DFT results

Q: What does DFT (PBEsol) give for TiSiC$_2$ (space group P$\bar{4}$m2)?
A: The average volume per atom is 12 Å³ per atom.

Task: estimate the rev-vdW-DF2 result for Te3As4 (space group R-3m) (+2.4% biaxial strain in the (0001) plane).
Answer: average volume per atom 27 Å³ per atom

Q: What does PET-MAD-S 1.6 (machine-learned potential) give for TiNbWRu$_3$ (space group P4mm, #99)?
A: The average volume per atom is 15 Å³ per atom.

Task: estimate the AM05 result for 2H-strontium nickelate ((11$\bar{2}$0) biaxial strain, ε = +2.4%).
Answer: average volume per atom 12 Å³ per atom

Q: What does DFT (PBEsol) give for CuBS$_2$ (space group P2$_1$) ([001] axis strained uniaxially by +1.5%)?
A: The average volume per atom is 15 Å³ per atom.

Task: estimate the MACE-MPA-0 (machine-learned potential) result for SrO$_2$ (strontium peroxide) (space group Pa$\bar{3}$).
Answer: average volume per atom 16 Å³ per atom
In the lab, SrO2 (I4/mmm) shows a volume of 13.76 Å³/atom (diffraction).

Q: What does GFN1-xTB (tight binding) give for MoW$_3$S$_8$ (space group Imm2) ((010) biaxial strain, ε = -2%) (remark: doubtful: it relaxed to a cell whose proportions differ from the given one's by over 8%)?
A: The average volume per atom is 17 Å³ per atom.

Task: estimate the r2SCAN meta-GGA result for HgMg2S2Te (space group P3m1) (-0.5% uniaxial strain along [0001]).
Answer: average volume per atom 27 Å³ per atom

Q: What does r²SCAN+D4 give for Al3S4 (space group P-43m)?
A: The average volume per atom is 20 Å³ per atom.

Q: What does HSE06 hybrid DFT give for TiRh4Zn2Ge (space group P4/mmm) (-1% biaxial strain in the (001) plane)?
A: The average volume per atom is 13 Å³ per atom.

Task: estimate the DFT (PBEsol) result for Li$_3$SeH (space group Pm$\bar{3}$m) ((111) biaxial strain, ε = +1%).
Answer: average volume per atom 12 Å³ per atom

Q: What does r2SCAN meta-GGA give for In$_3$Ni$_4$Ti (space group I4/mmm)?
A: The average volume per atom is 15 Å³ per atom.